DFT results

trigonal VSn₂Ga₃Ca₃O₁₄ [P321]; r²SCAN (remark: doubtful); hole effective mass (harmonic mean over directions): 1.493 m0
Cs2NiBrCl5 [I4mm], -1.2% biaxial strain in the (001) plane; MS0 (remark: doubtful); hole effective mass (harmonic mean over directions): 2.052 m0
InGa3P4 [P-4m2]; PBEsol; hole effective mass (harmonic mean over directions): 0.195 m0
beta-Y2NCl3 [C2/m], +2.4% uniaxial strain along [010]; PBEsol; hole effective mass (harmonic mean over directions): 2.341 m0; E_strained − E_unstrained: 3.272 meV/atom; uniaxial stress (+ tensile, − compressive): 1.986 GPa
rhombohedral ordered In₀.₄Sc₀.₆N [R3m]; r²SCAN; hole effective mass (harmonic mean over directions): 0.511 m0
rhombohedral zinc selenide [R3m], +1% biaxial strain in the (0001) plane; PBEsol; hole effective mass (harmonic mean over directions): 0.238 m0; E_strained − E_unstrained: 1.631 meV/atom; average in-plane stress (tensile positive): 1.290 GPa; vs expt.: unstrained ZnSe (zincblende, F-43m): hole mass = 0.6 m_e
wurtzite zinc sulfide, -3% biaxial strain in the (11-20) plane; PBEsol; hole effective mass (harmonic mean over directions): 0.483 m0; E_strained − E_unstrained: 15.73 meV/atom; average in-plane stress (tensile positive): -4.087 GPa; vs expt.: unstrained ZnS (P63mc): hole mass = 0.49 m_e (in the basal plane, top)
monoclinic ZnC₂N₂S₂ [C2/c]; r²SCAN; hole effective mass (harmonic mean over directions): 1.303 m0